Calculated properties

Compound & Space group & System & Functional & V/N [A^3/atom] & experiment \\
\hline
FePt$_{3}$Ni$_{12}$ & No. 123 & - & EAM (force field) & 11 & - \\
YFeB & P4/nmm & - & PET-OMat-S (machine-learned potential) & 16 & - \\
Rb$_{2}$AgBr$_{7}$ & No. 139 & - & PET-MAD-S 1.6 (machine-learned potential) & 36 & - \\
MgInSnAs & No. 99 & - & SevenNet-l3i5 (machine-learned potential) & 26 & - \\
Cu$_{2}$CdSnSeS$_{3}$ & No. 1 & - & GGA-PBEsol & 22 & - \\
Sr2HgAsSb & Cmc21 & +1% biaxial strain in the (001) plane & BEEF-vdW & 33 & - \\
NiAs-type aluminium arsenide & - & (0001)-plane biaxial strain: -2% & GGA-PBEsol & 18 & unstrained AlAs (F-43m): volume = 22.67 Å³/atom (diffraction) \\
V$_{11}$Co & No. 71 & - & r²SCAN & 13 & - \\
Ga$_{7}$N$_{3}$As$_{4}$ & No. 160 & pressurized to 4 GPa & PET-OMAD-S (machine-learned potential) & 17 & - \\
TiNbPd$_{8}$ & No. 83 & pressurized to 6 GPa & HISS & 15 & - \\
Ga5N4P & I-4m2 & +0.5% biaxial strain in the (001) plane & GGA-PBEsol & 13 & - \\
Zr$_{3}$Se & No. 63 & - & r²SCAN & 21 & - \\
Mg4ZnHgAs4 & P3m1 & -1.5% uniaxial strain along [0001] & TPSS & 21 & - \\
MgCdS$_{2}$ & No. 123 & pressurized to 12 GPa & SCAN & 17 & - \\
MoCoIrGe & No. 216 & - & rSCAN & 13 & - \\
FeCo3Pd3 & Imm2 & at 4 GPa & MACE-MPA-0 (machine-learned potential) & 13 & - \\